Simulation summary

Within DFT (PBEsol), the (010) face of AgSrBa$_2$ (Pnma) (11.1 Å thick film) is found to have a specific surface energy of 0.4 J m⁻².
Within r2SCAN meta-GGA, Pd$_6$MnSc (P4/mmm) is found to have an a-axis length of 3.941 Å and a c lattice constant of 7.909 Å.
A V$_\text{Al}^{0}$ center (next to 3 Ag and 9 Al) in Al$_5$Ag$_3$ (P2/m) (cell size N$_{atoms}$ = 32) was studied in HSE12s, where its density of states within about 0.4 eV of the Fermi energy equals 0.284 states/eV per atom.
Within PET-OMat-S (machine-learned potential), a Ga$_\text{Cd}$ center (site 2 of 4) in Cd$_4$GeSe$_6$ (Cc) (substituted fraction x = 1/16) is found to have a ΔE$_{sub}$ of 0.5 eV.
A Mn$_\text{Al}$ center (12-fold site) in epsilon-Al$_8$Fe$_5$ (substituted fraction x = 1/16) was studied in HSE06 hybrid DFT, where its density of states within about 0.4 eV of the Fermi energy equals 0.238 states/eV per atom, its spin polarization near E$_F$ equals -21.21 % and its maximum atom-resolved spin moment equals 3.268 μ_B.
Rb$_3$TeF (Pm-3m) was studied in r2SCAN meta-GGA, where its isotropic aggregate V$_P$ equals 3.093 km/s, its S-wave velocity of the polycrystalline material equals 1.809 km/s and its Debye temperature from elastic wave velocities equals 184.8 K.
Within optB88-vdW, a Pd$_\text{Ir}$ center in L12 Ir$_3$Ta (substituted fraction x = 1/24) is found to have a density of states within about 0.4 eV of the Fermi energy of 0.395 states/eV per atom.
The (100) surface of MnPdP (P4/nmm) (9.1 Å film) was studied in r2SCAN meta-GGA, where its specific surface energy equals 1.1 J m⁻².
The (101) face of PbBaCl$_4$ (P4/mmm) (12.2 Å thick film) was studied in r2SCAN meta-GGA, where its EA equals 3.5 eV.
Within r2SCAN meta-GGA, In$_4$AgCuSb$_2$Se$_4$ (C222) is found to have a reflectance (589 nm) of 28.11 %, a 589 nm refractive index of 3.095, an imaginary part of the refractive index at 589 nm of 0.670, a 193 nm refractive index of 1.247 and an imaginary part of the refractive index at 193 nm of 1.895.
The (10-10) face of Ga$_3$PdCa$_3$Ge$_2$ (P-62m) (17.9 Å thick film) was studied in HSE06 hybrid DFT, where its density of states within about 0.2 eV of the Fermi energy equals 0.366 states/eV per atom.
The (110) surface of RuPtNi3Al5 (P4mm) (6.3 Å film) was studied in r2SCAN meta-GGA, where its specific surface energy equals 1.7 J m⁻².
AlIn$_4$Ti$_5$ (P4/mmm) was studied in HSEsol, where its calculated E$_{gap}$ equals 0.0 eV.
Within r2SCAN meta-GGA, an As$_\text{Si}$ center (site 2 of 2) in AgCa$_2$Si$_3$ (Fmmm) (substituted fraction x = 1/12) is found to have an a-axis length of 8.316 Å, a cell length b of 8.669 Å, a c lattice constant of 14.35 Å, a ⟨d⟩ from the doped site to its 3 NNs of 2.457 Å and a change in average atomic volume of 0.375 %.
In experiments on RuO2 (P42/mnm), the formation enthalpy is -305.1 kJ/mol (298 K, Kubaschewski thermochemical tables). ruthenium dioxide (RuO$_2$) (C2/m) was studied in MACE-MPA-0 (machine-learned potential), where its formation energy from the elements equals -1.1 eV atom⁻¹.
The (100) face of RhNb (Pmma) (6.8 Å thick film) was studied in HSE06 hybrid DFT (remark: doubtful: it includes the strain energy of another functional's geometry), where its specific surface energy equals 2.5 J m⁻².
Within DFT (PBEsol), a Ge$_\text{Al}$ center in Al$_3$Zr$_5$N (P6$_3$/mcm) (substituted fraction x = 1/12) is found to have a ΔE$_{sub}$ of -1.2 eV.
PtHf$_6$Se$_2$ (P31m) was studied in HSE06 hybrid DFT, where its density of states within about 0.4 eV of the Fermi energy equals 0.428 states/eV per atom.
The (100) face of YGe (Pnma) (7.9 Å thick film) was studied in r2SCAN+rVV10, where its density of states within about 0.2 eV of the Fermi energy equals 0.679 states/eV per atom.
Within DFT (PBEsol), a (0001) surface slab of Co$_4$Fe (≈8-Å-thick layer, film plane {111} in the underlying cubic frame) is found to have an a-axis length of 3.933 Å, a mean nearest-neighbour distance of 2.296 Å and an out-of-plane distance between the outermost atoms of 6.898 Å.
Within HISS+SOC, the (010) face of Cd$_2$BaCs$_2$Se$_4$ (C2/m) (8.9 Å thick film) is found to have a calculated E$_{gap}$ of 2.2 eV.
A (110) surface slab of IrVNbTi (roughly 13 Å in thickness, outermost Ir sites occupied by Pt) was studied in SG4, where its electron work function equals 4.4 eV.
Within MGGAC, the (101) surface of Pd4AuCu (P4/mmm) (10.7 Å film) is found to have an electron work function of 4.8 eV.
Sb$_2$TeSe$_2$ (C2/m) was studied in HSE06+D3(BJ) (remark: doubtful: it includes the strain energy of another functional's geometry), where its enthalpy of mixing ΔH$_{mix}$ from the R-3m end members Sb$_2$Te$_3$ and Sb$_2$Se$_3$ equals -3.739 meV/atom.